Q: What does mBJ give for ordered YIn$_{0.5}$Ga$_{0.5}$O$_3$ in P$\bar{6}$m2, hexagonal (at 6 GPa)?
A: The conduction-band effective mass is 0.54 m₀.

Task: estimate the PBE result for HfV$_2$MoN$_4$ in P2/m, monoclinic (-2.4% biaxial strain in the (001) plane, other dimensions held).
Answer: density of electronic states g(E) within roughly 0.2 eV on either side of the Fermi level 0.350 states/eV per atom, E$_{strained}$ − E$_{unstrained}$ 25.31 meV atom⁻¹ and average in-plane stress (σ$_{xx}$ + σ$_{yy}$)/2 (tensile > 0) -17.82 GPa

Q: What does vdW-DF-C09 give for MgCu$_2$ in I4/mmm, tetragonal?
A: The density of electronic states g(E) within roughly 0.2 eV on either side of the Fermi level is 0.306 states/eV per atom and the avg. Fermi velocity v$_F$ is 10.54 10⁵ m/s.

Task: estimate the PBE result for ordered W$_{0.25}$Mo$_{0.75}$N in C2/m, monoclinic (+1.5% biaxial strain in the (001) plane).
Answer: a 12.63 Å, length of lattice vector b 2.900 Å, c 4.923 Å, theoretical density 10.63 g/cm³, ⟨d$_{NN}$⟩ 2.176 Å and minimum first-shell distance around Mo 2.169 Å

Task: estimate the HSE06 result for a 2D sheet of BiSb$_3$Se$_2$Te$_4$.
Answer: calculated electronic band gap 1.05 eV

Q: What does CHGNet 0.3.0 (machine-learned potential) give for Ti$_5$CN$_4$ in I4/m, tetragonal (-0.8% biaxial strain in the (001) plane)?
A: The E$_{strained}$ − E$_{unstrained}$ is 1.524 meV atom⁻¹ and the average in-plane stress (σ$_{xx}$ + σ$_{yy}$)/2 (tensile > 0) is -2.984 GPa.

Task: estimate the AM05 result for Hf3InN4 in Pm-3m.
Answer: density of electronic states g(E) within roughly 0.2 eV on either side of the Fermi level 0.317 states/eV per atom

Q: What does PBE give for Pt$_6$GaPb in P4/mmm, tetragonal (+0.5% biaxial strain in the (100) plane)?
A: The volume is 16.5 A^3/atom.

Q: What does EAM (force field) give for hcp Fe in P6$_3$/mmc, hexagonal (+1.5% uniaxial strain along [11-20])?
A: The frequency of the lowest Γ-point optical mode (negative values denote imaginary frequencies) is 75.13 1/cm.

Q: What does PBE give for AuScHg2 in Fm-3m (remark: without LO-TO splitting)?
A: The highest phonon wavenumber at q = 0 (without LO–TO splitting) is 157 1/cm.

Q: What does PBEsol give for ScGa$_2$AlSe$_6$ in R3, rhombohedral?
A: The stiffness matrix element C13 is 49.12 GPa, the stiffness matrix element C33 is 114.9 GPa, the stiffness matrix element C44 is 18.33 GPa, the polycrystalline Poisson's ratio ν (Hill average) is 0.373, the longitudinal acoustic velocity (polycrystalline average) is 4.380 km/s and the transverse sound velocity v$_t$ of the polycrystalline aggregate is 1.971 km/s.

Task: estimate the MACE-MPA-0 (machine-learned potential) result for MnCoSi in Pnma, orthorhombic.
Answer: volume 12.0 A^3/atom
In the lab, it shows a volume of 12.34 Å³/atom (diffraction).